Calculations on hexagonal K5NiP2 (space group No. 194) with PBE yield a maximum local spin moment of 0.610 μ_B.
With r²SCAN, we obtain for rhombohedral RbSn2P3O12 (space group No. 148) (-0.8% uniaxial deformation along [0001]) (remark: doubtful) a hole effective mass (harmonic mean over directions) of 7.019 m₀.
With PBE, we obtain for rhombohedral Hf8C5 (space group No. 166) (with the lattice vectors of Ti8C5) an avg. NN distance r_NN of 2.159 angstrom and a mean distance between the Hf site and its first-shell neighbors of 2.160 angstrom.
With LDA, we obtain for NaYBi6 (space group P4/mmm) a mean density of states in a window of roughly ±0.2 eV centred on E_F of 0.468 states/eV per atom.
Calculations on hexagonal MnCo (space group No. 187) with r²SCAN yield a mean density of states in a window of roughly ±0.2 eV centred on E_F of 1.292 states/eV per atom and an average v_F of 3.197 10⁵ m/s.
With PBE, we obtain for V3PtSi4 (space group Pm) (remark: doubtful: it includes the strain energy of another functional's geometry) a formation enthalpy of -0.28 eV per atom.
With r²SCAN, we obtain for orthorhombic Mo2GeSi3 (space group No. 38) (+1.6% uniaxial deformation along [100]) a largest Mo–ligand distance in the first coordination shell of 2.698 angstrom and an average strain perpendicular to the loading direction of -0.204 %.
With optB88-vdW, we obtain for trigonal H2CoO2 (space group No. 164) (biaxially strained by +1.6% in the (0001) plane) a net magnetic moment μ of 0.60 μB per atom.
Calculations on Zr2AgC (space group P63/mmc) (+1% biaxial strain in the (0001) plane) with LDA yield a mean density of states in a window of roughly ±0.2 eV centred on E_F of 0.873 states/eV per atom.
With PBEsol, we obtain for InGa2Bi3 (space group P3m1) (+1.6% biaxial strain in the (0001) plane) a volume per atom of 34.4 Å3/atom.
With Stillinger-Weber (force field), we obtain for 18R-ZnS (space group R3m) (+1% uniaxial strain along [0001]) a volume per atom of 19.8 Å3/atom. When unstrained ZnS (10-layer polytype, P63mc) is measured, the volume is 19.76 Å³/atom (diffraction).
With PET-OMAD-S+D3(BJ) (machine-learned potential), we obtain for In4Se3S (space group P-3m1) (P-3m1 order with 0% unlike pairs) an E − E(P3m1 ordering) of -0.357 meV atom⁻¹.
With HSE06, we obtain for beta-silicon nitride (biaxially strained by -0.8% in the (0001) plane) a calculated band gap of 5.63 eV. In the lab, unstrained Si3N4 (amorphous) shows a band gap of 5.0 eV (298 K).
With PBE, we obtain for cubic LaPbAlNbO6 (space group No. 216) a volume per atom of 12.3 Å3/atom.
Calculations on tetragonal CdHgS2 (space group No. 115) (+2% uniaxial deformation along [110]) with MACE-MPA-0 (machine-learned potential) (remark: without LO-TO splitting) yield a highest phonon wavenumber at q = 0 (without LO–TO splitting) of 253 1/cm.
With PBE+D3, we obtain for trigonal Hg3STe2 (space group No. 156) (remark: doubtful) a G_Hill of 10.84 GPa, a Hill Young's modulus E_H of 29.94 GPa, a c11 of 61.27 GPa, a c12 of 33.25 GPa, a c13 of 30.41 GPa and a c33 of 68.57 GPa.
Calculations on monoclinic Ga2PAs (space group No. 5) with PBE yield a volumetric mass density of 4.583 g/cm^3, an avg. NN distance r_NN of 2.417 angstrom, a lattice parameter a of 5.624 angstrom, a lattice parameter b of 16.87 angstrom, a c of 5.624 angstrom and a cell angle beta (conventional cell) of 90.00 °.
With LDA, we obtain for orthorhombic MoGeO4 (space group No. 65) a softest optical mode frequency at q = 0 (negative if unstable) of 99.66 1/cm.
Calculations on 2H-gallium phosphide with HSEsol yield a calculated minimum vertical band gap of 2.136 eV. In the lab, GaP (P63mc) shows a band gap of 2.19 eV (nanostructure, film, 10 K, photoluminescence excitation).
With r²SCAN, we obtain for rhombohedral Ga5AlN6 (space group No. 146) a static dielectric constant κ of 9.6.
Calculations on hexagonal Fe6GaSn (space group No. 187) (at 7.5 gigapascals) with PBE yield a lattice parameter a of 5.235 angstrom, a c of 4.215 angstrom, a volumetric mass density of 8.689 g/cm^3, an avg. NN distance r_NN of 2.510 angstrom, a min. Fe–1NN distance of 2.428 angstrom and a largest Fe–ligand distance in the first coordination shell of 2.807 angstrom.
Calculations on cubic HfTi (space group No. 221) with PBE yield a mean density of states in a window of roughly ±0.2 eV centred on E_F of 2.274 states/eV per atom, an average v_F of 2.891 10⁵ m/s and an energy difference ΔE with respect to the C2 phase of 119.2 meV atom⁻¹.
Calculations on GeSi5N8 (space group Pm) (-2% uniaxial strain along [100]) with PET-OMat-S (machine-learned potential) yield an elastic strain energy of 3.863 meV atom⁻¹ and an axial stress under uniaxial loading (tensile positive) of -5.546 GPa.
With PBE, we obtain for rhombohedral antimony a softest optical mode frequency at q = 0 (negative if unstable) of 104.6 1/cm.
Calculations on monoclinic Sn2STe (space group No. 6) (biaxially strained by -0.75% in the (010) plane) with PET-OMAD-S (machine-learned potential) yield a volume per atom of 28.8 Å3/atom.
Calculations on wurtzite boron phosphide (space group No. 186) with PET-OMat-S (machine-learned potential) yield a c44 of 137.2 GPa.
With PBEsol, we obtain for a 2D sheet of TiPSe3 (remark: doubtful) a N(E_F) of 0.418 states/eV per atom, a spin polarization near the Fermi level of -21.74 % and a maximum local spin moment of 0.722 μ_B.
With PBE, we obtain for bcc cobalt a net magnetic moment μ of 1.73 μB per atom. In experiments on it, the saturation moment per atom is 1.41 μB (bcc).
With PBE, we obtain for HfSiC2 (space group Pm) a calculated minimum vertical band gap of 0.672 eV.
With TPSS, we obtain for β-quartz silica (remark: doubtful) a hole effective mass (harmonic mean over directions) of 2.667 m₀.
Calculations on trigonal CdZn3Te4 (space group No. 156) with PBE0 yield a calculated band gap of 2.34 eV.
Calculations on tetragonal BiRuO3 (space group No. 99) (at 20 gigapascals) with rev-vdW-DF2 yield a lattice parameter a of 3.903 angstrom, a c of 3.788 angstrom, a volumetric mass density of 10.30 g/cm^3, an avg. NN distance r_NN of 2.026 angstrom, a min. Ru–1NN distance of 1.893 angstrom and a largest Ru–ligand distance in the first coordination shell of 1.980 angstrom.